Calculations on SrLaCuGaO5 (Cm, no. 8) with r2SCAN meta-GGA yield an E_form of -2.50 eV/atom.
With r2SCAN meta-GGA, we obtain for NaLi3Mo6Se8 (R-3, no. 148) an E_form of -0.87 eV/atom.
Calculations on La2ScGaO6 (P2_1/c, no. 14) with r2SCAN meta-GGA yield an E_form of -3.40 eV/atom.
With r2SCAN meta-GGA, we obtain for NdOsGeSi2 (I4mm, no. 107) an E_form of -0.62 eV/atom.
With HSE06 hybrid DFT, we obtain for ZnTiMoO6 (Pbcn, no. 60) an E_form of -2.23 eV/atom.
With r2SCAN meta-GGA, we obtain for Zr3NbMoMnGe3 (Imm2, no. 44) an E_form of -0.69 eV/atom.
With r2SCAN meta-GGA, we obtain for potassium trimolybdate (C2/c, no. 15) an E_form of -2.21 eV/atom.
With r2SCAN meta-GGA, we obtain for CaPd2Ga2 (I4/mmm) an E_form of -0.76 eV/atom.
Calculations on Zr2Ta2C3As (P63/mmc) with DFT (PBEsol) yield an E_form of -0.81 eV/atom.
With r²SCAN+rVV10, we obtain for Na4BeC12H4(BH4) (P3m1, no. 156) an E_form of -0.12 eV/atom.
Calculations on Ga2SeS2 (P-3m1, no. 164) with r²SCAN+rVV10 yield an E_form of -0.69 eV/atom.
Calculations on Na2MgAlGe2 (P-4m2, no. 115) with r2SCAN meta-GGA yield an E_form of -0.24 eV/atom.
With optB88-vdW, we obtain for CaAu(BF4)F6 (P3, no. 143) an E_form of -2.33 eV/atom.
With r2SCAN meta-GGA, we obtain for RePtAg (P4/nmm) (no spin) an E_form of -0.06 eV/atom.
With r2SCAN meta-GGA, we obtain for V2Hg2C (P-3m1, no. 164) an E_form of -0.27 eV/atom.
Calculations on Cs3TlNi2Te3S (P2_1, no. 4) with r2SCAN meta-GGA yield an E_form of -0.71 eV/atom.
With r2SCAN meta-GGA, we obtain for Re5CN2 (P63/mmc) an E_form of 0.03 eV/atom.
Calculations on ZrSiO (Cmcm, no. 63) with r2SCAN meta-GGA yield an E_form of -1.87 eV/atom.
Calculations on Zr2OsPd2Tl2 (I4/mmm, no. 139) with r2SCAN meta-GGA yield an E_form of -0.42 eV/atom.
With r²SCAN+rVV10, we obtain for Rb3Mg3CH3Br8 (Pnma, no. 62) an E_form of -1.41 eV/atom.
With HSEsol, we obtain for LaCu16Hg7AlSi7Te32 (P-42m, no. 111) an E_form of -0.26 eV/atom.
With r2SCAN meta-GGA, we obtain for X1-thulium oxyorthosilicate an E_form of -3.71 eV/atom.
Calculations on Mn5CoN2 (Cmmm, no. 65) with r2SCAN meta-GGA yield an E_form of -0.39 eV/atom.
With r2SCAN meta-GGA, we obtain for barium germanate (Cmcm, no. 63) an E_form of -2.50 eV/atom.
Calculations on PdGaGeIrTe2 (Pca2_1, no. 29) with rev-vdW-DF2 yield an E_form of -0.40 eV/atom.
With r2SCAN meta-GGA, we obtain for ZnGa2SnN4 (Cmc2_1, no. 36) an E_form of -0.36 eV/atom.
Calculations on BeAl2SiO6 (Cmcm) with r2SCAN meta-GGA yield an E_form of -3.13 eV/atom.
With r²SCAN+rVV10, we obtain for Ba2CaCu2Si2 (Immm) an E_form of -0.31 eV/atom.
Calculations on MoIn31Sn15SbTe16 (P1, no. 1) with r²SCAN+rVV10 yield an E_form of -0.16 eV/atom.
With r2SCAN meta-GGA, we obtain for rhodium germanide (Pnma, no. 62) an E_form of -0.56 eV/atom. In experiments on it, the formation enthalpy is -113.8 kJ/mol (direct synthesis calorimetry).
Calculations on MgBeC (P6_3/mmc, no. 194) with r2SCAN meta-GGA yield an E_form of 0.03 eV/atom.
With HSE06 hybrid DFT, we obtain for Li12SbAs3 (Pm-3m, no. 221) an E_form of -0.76 eV/atom.